Calculated properties

Experiment gives Fe2O3 (R-3c) a formation enthalpy of -1.71 eV/atom (trigonal). ferric oxide in No. 167 was studied in DFT (PBE) (remark: doubtful: it includes the strain energy of another functional's geometry), where its E$_{f}$ equals -1.20 eV atom⁻¹.
Within DFT (PBEsol), the (010) surface of MnFe$_{3}$ in No. 65 (slab thickness = 3.9 Å) (remark: doubtful) is found to have an E$_{vac}$ − E$_{F}$ of 4.98 eV.
Within DFT (PBEsol), the (010) surface of NiAg$_{2}$Cu$_{2}$Al$_{5}$ in No. 8 (slab thickness = 6.1 Å) (remark: doubtful) is found to have a DOS near E$_{F}$ (about ±0.2 eV) of 0.407 states/eV per atom.
Within MACE-MPA-0 (machine-learned potential), the (010) surface of RhPtO$_{4}$ in No. 65 (slab thickness = 6.5 Å) is found to have a specific surface energy of 0.68 J/m^2.
Within DFT (r2SCAN), the (110) surface of zinc-blende boron phosphide (slab thickness = 14.4 Å) is found to have an ionisation energy of 5.70 eV.
Within vdW-DF-C09, the (110) surface of L10 NiPt in No. 123 (slab thickness = 7.6 Å) is found to have an E$_{vac}$ − E$_{F}$ of 5.16 eV.
Within DFT (r2SCAN), B$_\text{i}^{×}$ in MgIn$_{5}$ in No. 189 (supercell size: 36 atoms, chemical potential limit: In-rich) (remark: doubtful: it includes the strain energy of another functional's geometry) is found to have an energy of formation of 1.60 eV.
Within MACE-MPA-0 (machine-learned potential), Pb$_{3}$SSe$_{2}$ in No. 164 is found to have a volume of 29.2 Å³/atom.
Within DFT (PBEsol), v$_\text{Ni}^{×}$ in skutterudite nickel triphosphide (supercell of 32 atoms) is found to have a DOS near E$_{F}$ (about ±0.4 eV) of 0.368 states/eV per atom.
Within DFT (r2SCAN), Al$_{13}$In$_{2}$GeP$_{12}$As$_{4}$ in No. 1 (remark: doubtful) is found to have a largest on-site spin moment of 0.018 μ_B.
In the lab, BaCoO3 (P63/mmc) shows an ordered moment of 0.53 μB (hexagonal, chains of face-sharing CoO6 octahedra, for Co, neutron powder diffraction). hexagonal barium cobaltite was studied in LAK, where its DOS near E$_{F}$ (about ±0.4 eV) equals 0.366 states/eV per atom, its spin polarisation of the electronic states near the Fermi level equals -95.66 % and its largest on-site spin moment equals 0.808 μ_B.
Ga$_{5}$AsSb$_{4}$ in No. 119 was studied in DFT (PBE), where its volume equals 28.7 Å³/atom.